| Compound | Space group | System | Theory | Remark | Result | experimental value |
|---|---|---|---|---|---|---|
| BaZnAl3 | I4mm | Ge substituting for Al (5-fold site), 1 in 15 | HSE06 | - | density of states within about 0.4 eV of the Fermi level 0.258 states/eV per atom | - |
| ScZr2Bi | Cmcm | (001) surface, 8.5 Å film | HSE06 | - | work function 3.7 eV | - |
| Zn₂Cd₈SeS₇Te₂ | C2 | - | Stillinger-Weber (force field) | - | volume 26 Å³ per atom | - |
| Ga₂NAs | R3m | - | optB88-vdW | doubtful | density of states within about 0.4 eV of the Fermi level 0.119 states/eV per atom | - |
| Al₂Te₅ | Cmc2₁ | - | r2SCAN+rVV10 | - | volume 33 Å³ per atom | - |
| Sr4Al3Ga3 | Amm2 | - | BLYP | doubtful: it includes the strain energy of another functional's geometry | energy of mixing from Sr2Ga3 and Sr2Al3 in the Cmcm structure -7.350 meV/atom | - |
| Pd₅Pt₄Ge₄ | P1̄ | neutral V(Ge) defect, 26-atom cell | PBEsol | - | density of states within about 0.4 eV of the Fermi level 0.443 states/eV per atom | - |
| In₃Pt₂Sr | Cmcm | - | PBEsol | without LO-TO splitting | top optical phonon 201 cm⁻¹ | - |
| α-PbO2-type germanium dioxide | - | - | vdW-DF-C09 | - | theoretical widest gap near the Fermi level 1.895 eV; theoretical gap between filled and empty levels 1.895 eV | GeO2 (rutile, P42/mnm): band gap = 4.6 eV (single crystal, spectroscopic ellipsometry) |
| Al₄Ni₃Co₂Ti | P4mm | Zn(Al) defect (site 3 of 4), 1 in 16 | r2SCAN | - | lattice constant a 2.832 Å; lattice constant c 14.77 Å; mean distance from the doped site to its 8 nearest neighbours 2.486 Å; change in volume per atom -0.065 % | - |
| AgCuF6 | R-3 | (11-20) surface, 13.1 Å film | HSE06 | - | largest spin moment on one atom 1.250 μB | - |
| NbPtSi | Pnma | (001) surface, 7.4 Å film | r2SCAN+rVV10 | - | work function 4.5 eV | - |
| TiRh4Zn2Ge | P4/mmm | neutral Ti-on-Rh antisite, 32-atom cell | PBEsol | - | density of states within about 0.4 eV of the Fermi level 0.454 states/eV per atom | - |
| Ti4CrCN4 | C2/m | neutral C-on-N antisite (next to 2 Cr and 4 Ti), 30-atom cell, from the pure elements | PBEsol | not the ground state | defect formation energy 1.6 eV | - |
| Be12Au | I4/mmm | neutral H interstitial, 52-atom cell | r2SCAN | - | largest shift of a host atom 0.412 Å | - |
| Rh₃Mg₂Si (010) surface | Cmmm | 6.3 Å film | r2SCAN | - | mean distance to the nearest neighbour 2.541 Å; distance between the film's outermost nuclei 4.657 Å; shortest distance between two atoms 2.457 Å | - |
| Bi2AsS2 | C2/m | - | HSE06 | - | volume 26 Å³ per atom | - |
| Sn₃GeSi₂ | I4̄m2 | neutral Snᵢ defect, 30-atom cell | HSE06 | - | theoretical widest gap near the Fermi level 0.653 eV; theoretical gap between filled and empty levels 0.653 eV | - |
| Al6NAsSb4 | C2 | neutral Sb vacancy (site 4 of 4), 36-atom cell, from the pure elements | r2SCAN | - | defect formation energy 2.7 eV | - |
| Sn₂Au₉W | P1 | middle pair | HISS | - | density of states within about 0.4 eV of the Fermi level 0.340 states/eV per atom | - |
| In₆P₂AsSb₃ | Pmm2 | neutral V(Sb) defect (site 3 of 3), 24-atom cell, from the pure elements | MS-B86bl | doubtful: it includes the strain energy of another functional's geometry | defect formation energy 1.8 eV | - |
| MgZn5S5Se | P3m1 | - | MN15 | - | theoretical widest gap near the Fermi level 4.214 eV; theoretical gap between filled and empty levels 4.214 eV | - |
| InY₃O | P6₃/mmc | La(Y) defect, 16.7% La | HSE06 | - | density of states within about 0.4 eV of the Fermi level 0.708 states/eV per atom | - |
| Al₅Co₆Ge (010) surface | Cmmm | 6.0 Å film | PBEsol | - | work function 4.9 eV | - |